Simulation summary

sodium zinc orthosilicate in Pc (-1.2% (001) biaxial strain) was studied in DFT-r2SCAN (remark: doubtful), where its hole mass (harmonic mean over directions) equals 2.981 m_e.

Within PET-OMAD-S (machine-learned potential), FeSeS in Pmn2_1 (+2.4% (100) biaxial strain) is found to have a volume of 14.9 Å³/atom.

Within DFT-PBE, Sc2Li2Sn in P4/mbm is found to have an energy of formation of -0.19 eV/atom.

Within PET-MAD-S 1.6 (machine-learned potential), Ca2ZnF6 in Immm is found to have a volume of 12.4 Å³/atom.

In2Ga3AlN6 in Cm ((100)-plane biaxial strain: +2.4%, cell clamped out of plane) was studied in DFT-PBE, where its mean distance to the nearest neighbour equals 2.007 Å, its shortest distance from N to its first shell of neighbours equals 1.956 Å and its longest distance from N to its first shell of neighbours equals 2.226 Å.

Within PET-OMat-S (machine-learned potential), InS in I4/mcm (+1.5% uniaxial strain along [110]) is found to have a volume of 26.5 Å³/atom. When unstrained InS (Pnnm) is measured, the volume is 23.29 Å³/atom (diffraction).

Within DFT-r2SCAN, MgFBr in P6_3/mmc (-1.2% [1-100] uniaxial strain) is found to have a volume of 22.9 Å³/atom.

Within MACE-MPA-0 (machine-learned potential), Mg3ZnO4 in C2/m (ordered C2/m structure with 42% unlike-atom pairs) is found to have a volume of 9.8 Å³/atom.

Within DFT-PBEsol, NbZrO4 in P4/mmm is found to have a lattice constant a of 3.553 Å, a lattice constant c of 4.971 Å, a density of 6.567 g/cm³, a mean distance to the nearest neighbour of 2.157 Å, a shortest distance from O to its first shell of neighbours of 2.152 Å and a longest distance from O to its first shell of neighbours of 2.543 Å.

Within PBE0@PBE, InAlPAs in R3m ((0001)-plane biaxial strain: -1.5%, cell clamped out of plane) is found to have a calculated band gap of 2.13 eV.

Within PET-OMat-S (machine-learned potential), PdCo2Si6 in P-3m1 is found to have a shear modulus (Hill average) of 46.02 GPa, a Young's modulus (Hill average) of 124.4 GPa, an elastic constant C11 of 206.7 GPa, an elastic constant C12 of 108.8 GPa, an elastic constant C13 of 113.6 GPa and an elastic constant C33 of 179.4 GPa.

NiAs-type manganese monoselenide (-1% [1-100] uniaxial strain) was studied in DFT-PBE, where its net moment equals 0.00 μB/atom.